[HSE06] Bi3SbTe6 (R3m): computed band gap = 0.7 eV
[r2SCAN] Li2BaSiS4 (I-42m, no. 121): computed band gap = 3.1 eV
[r2SCAN] KMg3Ga8 (P3m1, no. 156): computed band gap = 0.0 eV
[DD-r2SCANH with spin-orbit coupling] K2ZnGe2O6 (C222_1, no. 20): computed band gap = 6.9 eV
[HSE06] AgCd2AlSe4 (I-42m): computed band gap = 1.8 eV
[HSE06] Ba24W7O42(SO6) (Fm-3m, no. 225): computed band gap = 3.7 eV
[HSE06] CuNbO3 (C2/m): computed band gap = 2.2 eV; vs experiment: band gap = 2.0 eV
[HSE06] Pb7SnTe8 (Fm-3m, no. 225): computed band gap = 0.7 eV